Formula & Symmetry & System & Functional & Remark & Result & experimental value \\
\hline
cubic Ti₂ScKO₆ & #225 & - & MACE-MPA-0 (machine-learned potential) & - & lowest Γ-point phonon frequency excluding acoustic modes (imaginary reported as negative) -320.2 cm-1 & - \\
FeNiTi2O6 & R3 & -2% biaxial strain in the (0001) plane & PBE & - & out-of-plane strain normal to (0001) 2.400 % & - \\
trigonal ZnHg₂MgS₄ & #156 & - & MACE-MPA-0+D3(BJ) (machine-learned potential) & - & formation energy per atom -0.67 eV per atom & - \\
1T-hafnium disulfide & #164 & under uniaxial strain of +2% in the [112̄0] direction & PBE+D3(BJ) & - & lowest Γ-point phonon frequency excluding acoustic modes (imaginary reported as negative) 146.5 cm-1 & - \\
HfWN2 & P3m1 & - & PBE & - & density of states N(E) averaged over approximately E_F ± 0.2 eV 0.264 states/eV per atom & - \\
orthorhombic AgLiH₂ & #31 & - & r2SCAN & - & conduction-band effective mass 0.58 m_0 & - \\
hexagonal Nb₄C₃Ge & #194 & - & PET-OMat-S (machine-learned potential) & - & volume 13.0 Å^3/atom & - \\
Sb2AlAs3 & P3m1 & - & PBE & - & calculated bandgap energy 0.00 eV & - \\
trigonal AlGa₄InAs₆ & #156 & under uniaxial strain of -1.5% in the [0001] direction & GFN1-xTB (tight binding) & - & volume 23.6 Å^3/atom & - \\
monoclinic Mg₂SiGeO₆ & #8 & - & mBJ & - & conduction-band effective mass 0.51 m_0 & - \\
HfZr5Au2Ag & Fmm2 & +3% biaxial strain in the (001) plane & r2SCAN & - & density of states N(E) averaged over approximately E_F ± 0.2 eV 0.540 states/eV per atom; strain energy 12.66 meV per atom; mean in-plane stress σ_∥ (positive = tensile) 3.222 GPa & - \\
orthorhombic InAlAsBi & #25 & - & PBEsol & - & bulk modulus 49 GPa & - \\
rutile tin dioxide & - & under uniaxial strain of +0.8% in the [001] direction & MACE-MPA-0 (machine-learned potential) & - & volume 12.6 Å^3/atom & unstrained SnO2 (P42/mnm): volume = 11.91 Å³/atom (diffraction) \\
tetragonal GaAuV₂ & #123 & - & revPBE & doubtful & volume 15.0 Å^3/atom & - \\
Sn2Ge2SSe3 & R-3m & +1.6% biaxial strain in the (0001) plane & PBEsol & - & strain energy 3.146 meV per atom; mean in-plane stress σ_∥ (positive = tensile) 1.420 GPa & - \\
InCuO & C2/c & - & PBE+D3(BJ) & - & calculated bandgap energy 0.00 eV & - \\
trigonal Cr₅Te₈ & #164 & - & PET-OMat-S (machine-learned potential) & - & formation energy per atom -0.21 eV per atom & - \\
MgCdTe2 & P3m1 & +1.5% biaxial strain in the (0001) plane & PBE+SOC & - & hole effective mass (harmonic mean over directions) 0.234 m_0 & - \\
GeSi3O8 & C2/m & +1% biaxial strain in the (010) plane & rigid-ion Morse (force field) & - & volume 8.7 Å^3/atom & - \\
orthorhombic MnPtO₄ & #65 & - & PBE & doubtful & b lattice parameter 6.376 Å & - \\
omega-titanium & - & - & r2SCAN & - & volume 17.0 Å^3/atom & Ti (P63/mmc): volume = 17.66 Å³/atom (diffraction) \\
tetragonal tungsten triselenide & #113 & - & GFN1-xTB (tight binding) & doubtful: it relaxed to a cell whose proportions differ from the given one's by over 8% & calculated bandgap energy 0.52 eV & - \\
CsCl-type RuZr & - & at 12 GPa & WC & - & calculated bandgap energy 0.00 eV & - \\
tetragonal AlCu₂Co & #123 & - & MACE-MPA-0 (machine-learned potential) & - & formation energy per atom -0.01 eV per atom & - \\
NaCr4Mn3O12 & Im-3 & - & PBE+U & - & maximum site-projected spin moment 3.940 μB & - \\
orthorhombic Ge₂N₂O & #36 & - & PBEsol & doubtful & ⟨d_NN⟩ 1.790 Å; mean distance d_avg of the 4 nearest atoms from the Ge site 1.816 Å & - \\
rhombohedral Fe₆CoMn & #166 & - & PBEsol & - & magnetization M 2.02 Bohr magnetons per atom & - \\
chalcopyrite silver gallium selenide & - & - & PBE0@PBE & - & calculated bandgap energy 1.97 eV & band gap = 1.85 eV (chalcopyrite) \\
rhombohedral Ni₂Co₂RuSi₁₀ & #160 & (0001)-plane biaxial strain: +1.2% & PBEsol & - & unit-cell parameter a 3.826 Å; c lattice constant 47.07 Å; volumetric mass density 5.152 g/cm3; ⟨d_NN⟩ 2.308 Å; distance from cobalt to the closest atom in its first coordination shell 2.239 Å; maximum first-shell Co–neighbour separation r_max 2.342 Å & - \\
HfZrGe2O8 & I-4 & +2% biaxial strain in the (001) plane, other dimensions held & SevenNet-0 (machine-learned potential) & - & strain energy 13.24 meV per atom; mean in-plane stress σ_∥ (positive = tensile) 9.579 GPa & - \\
anatase-type zirconia & #141 & - & r2SCAN & - & conduction-band effective mass 0.65 m_0 & - \\
monoclinic Zn₅Mg₃SSe₇ & #6 & (010)-plane biaxial strain: +1.5% & PET-OMat-S (machine-learned potential) & - & volume 24.8 Å^3/atom & - \\